TaPd₃ [Pmmn]; DFT (r2SCAN); atomic volume 15 A^3/atom [experimental value: TaPd3 (I4/mmm): volume = 15.01 Å³/atom (diffraction)]